Q: What does PBE+D3(BJ) give for Mg3SbAs [C2/m]?
A: The calculated band gap is 0.36 eV.

Task: estimate the PBE result for Pb2Cd2Sn2TeSe5 [Cm].
Answer: calculated band gap 0.00 eV

Q: What does PBEsol give for the PtCuO2 (110) surface [Pmna] (d_slab = 4.9 Å)?
A: The calculated band gap is 0.00 eV.

Task: estimate the HSE06 result for In3PAs2 [P3m1].
Answer: calculated band gap 0.72 eV
In experiments on In3PAs2 (alloy, F-43m), the band gap is 0.7 eV (0 K, transmission edge and photoluminescence).

Task: estimate the HSE06@PBE result for the wurtzite GaP (10-10) surface (d_slab = 13.3 Å).
Answer: calculated band gap 2.01 eV
Measurements on GaP (P63mc) find a band gap of 2.19 eV (nanostructure, film, 10 K, photoluminescence excitation).

Q: What does HSEsol give for a 2D form of Mo2NbReS8?
A: The calculated band gap is 2.22 eV.

Task: estimate the GW (G₀W₀@PBE) result for Al3GaTe2SeS [P3m1].
Answer: calculated band gap 1.41 eV

Task: estimate the PBE0 result for B3 TiC.
Answer: calculated band gap 1.79 eV

Task: estimate the HSE03 result for the Mg2Cl3Br (11-20) surface [P-6m2] (d_slab = 6.5 Å).
Answer: calculated band gap 4.08 eV

Q: What does PBEsol give for MgZn2O3 [Immm]?
A: The calculated band gap is 1.68 eV.
As measured, MgZn2O3 (alloy, P63mc) has a band gap of 3.99 eV (film, optical transmission).

Task: estimate the HSE06 result for HfZrSe4 [P2/m].
Answer: calculated band gap 0.73 eV

Task: estimate the PBE+D3(BJ) result for Cd2PCl [P3m1].
Answer: calculated band gap 0.00 eV